Crystal  Space group  System  Functional  Remark  Result  expt.
ordered YTa$_{0.5}$Nb$_{0.5}$O$_{4}$  P2  -  PBE  -  direction-averaged hole mass m$_{h}$ (harmonic mean) 1.804 m_0  -
C  R$\bar{3}$m  nanosheet, 3 layers  r2SCAN  -  work function Φ 4.3 eV  C (graphene, P63/mmc): work function = 4.6 eV (monolayer)
GaSe  -  Te-for-Se substitution (TeSe) in a sheet, 1 in 18  HSE06@PBE  doubtful  electron affinity 3.4 eV  -
GaAl2P3  P1  Zn substituting for Al (site 2 of 4), 1 in 8  PW91  -  calculated widest DOS gap near the Fermi level E$_{F}$ 1.544 eV; calculated HOMO-LUMO energy gap ΔE$_{HL}$ 0.000 eV  -
CdI2-type HfSe$_{2}$  -  Bi-for-Se substitution (BiSe), 1 in 18  r2SCAN+D3(BJ)  doubtful  substitution energy 3.1 eV  -
ordered Ga$_{0.5}$Al$_{0.5}$As$_{0.5}$P$_{0.5}$  I2$_{1}$2$_{1}$2$_{1}$  Ge-for-As substitution (GeAs), 1 in 8  PBE  doubtful  net μ$_{spin}$ per cell 0.184 μ_B; max. atomic spin moment m$_{s}$ 0.030 μ_B  -
Sc$_{2}$InN$_{3}$  I4/mmm  (110) slab, 9.2 Å film  PBE  -  calculated lowest direct bandgap 1.097 eV  -
Ti$_{2}$SnS$_{3}$Se$_{3}$  -  nanosheet  PBE  doubtful: the cell and its end members may not have kept one structure  E$_{mix}$ (reference: TiSSe and SnSSe sheets of the same type) 59.82 meV atom⁻¹  -